Formula  Space group  Method  ΔHf [eV atom⁻¹]  measured
gold monoselenide  #12  r2SCANh  -0.14  formation enthalpy -8.361 kJ/mol (powder, 298.15 K, EMF of solid-state galvanic cells)
hashemite (barium chromate(VI))  -  HSE06  -2.25  formation enthalpy -1428 kJ/mol (298 K)
spinel CuRh2S4  #227  rev-vdW-DF2  -0.51  -
dimercury sulfate  #13  r2SCAN  -1.02  formation enthalpy -1.1 eV/atom (298.15 K, CODATA evaluation of measurements)
1T-palladium ditelluride  -  PBE  -0.33  formation enthalpy -75.75 kJ/mol (298.15 K, solution calorimetry)
BaV6O11  #194  MS2  -2.67  -
Ba2BiInSe5  #36  vdW-DF2  -1.28  -
Ni31Si12  #150  AM05  -0.58  formation enthalpy -1850 kJ/mol
tantalum(V) chloride  #12  optB88-vdW  -1.60  formation enthalpy -859 kJ/mol (monoclinic, 298 K)
ferroelectric lithium metaniobate  #161  rVV10  -2.78  formation enthalpy -2.8299 eV/atom (hexagonal, 298 K)
rutile-type cobaltous fluoride  -  PBE+U  -2.36  formation enthalpy -666 kJ/mol (tetragonal)
UB2  P6/mmm  PBE0  -0.72  formation enthalpy -164 kJ/mol (hexagonal)
Ti5Ge3  #193  BLYP  -0.55  formation enthalpy -558 kJ/mol (give or take 0.052, by the third law with an estimated entropy, at 298 K, by Knudsen effusion mass spectrometry)
BT4  #59  HSE06+D3  -3.25  -
strontium metatantalate  #62  HSE06, corrected for spin-orbit coupling  -3.12  -
MgB4  Pnma  rev-vdW-DF2  -0.14  formation enthalpy -105.1 kJ/mol (298 K)